Calculated properties

* trigonal Zn3BeO4 (space group No. 156): PBEsol V/N 10.6 A^3/atom
* monoclinic TiHfY2O7 (space group No. 8), -3% biaxial strain in the (010) plane: HSE03 calculated smallest direct gap 5.645 eV
* hexagonal AgCaAs (space group No. 194): LDA second-order elastic constant C44 31.69 GPa, ν_VRH 0.274, longitudinal sound speed in the polycrystalline material 4.432 km/s, isotropic aggregate VS 2.474 km/s, Debye temperature from elastic wave velocities 297.9 K [observed: AgCaAs (P-62m): Debye temperature 278 K (single crystal, calorimetric, low-temperature Cp/T fit with T^3 and T^5 terms)]
* HfSe2, two-dimensional structure, on the lattice of HfS2: r2SCAN E_vac − E_VBM 5.57 eV
* MgCdSSe (space group Pmm2): r2SCAN formation energy from the elements -1.17 eV/atom
* orthorhombic Ti2HfBa3O9 (space group No. 65), +2% uniaxial strain along [100]: PBE V/N 13.8 A^3/atom
* cubic Ti2SnSrO6 (space group No. 225): r2SCAN average electron effective mass 0.65 m_e
* trigonal NbTaCN (space group No. 156), at 7.5 GPa: PW91 DOS within ~0.2 eV of EF 0.399 states/eV per atom, average electron speed at the Fermi level 4.544 10⁵ m/s
* cubic Zn2Sr (space group No. 227): PBEsol calculated band gap 0.00 eV
* Zr3CN2 (space group P-3m1): PBEsol density 7.152 g/cm^3, average nearest-neighbor distance 2.292 angstrom, cell parameter a 3.253 angstrom, c-axis length 15.89 angstrom, ⟨dNN⟩ (Zr site, 6-fold coordination) 2.298 angstrom
* Sc4Al3N7 (space group C2/m): PET-OMat-S (machine-learned potential) compression modulus 206 GPa
* zinc-blende SnC, +0.8% uniaxial strain along [110]: PBEsol V/N 16.0 A^3/atom
* rhombohedral TiHfMn2O6 (space group No. 146): LDA cell parameter a 5.126 angstrom, c-axis length 13.96 angstrom, density 6.779 g/cm^3, average nearest-neighbor distance 1.970 angstrom, minimum distance from O to its nearest neighbors 1.913 angstrom, longest O–neighbour distance in the first coordination sphere 2.217 angstrom
* As3N5 (space group Imm2): PBEsol V/N 11.4 A^3/atom
* Mg3ZnO4 (space group C2/m): GW (G0W0@PBE) calculated band gap 5.46 eV
* tetragonal LuLaMgO4 (space group No. 107), at 4.5 GPa: MACE-MPA-0 (machine-learned potential) V/N 12.3 A^3/atom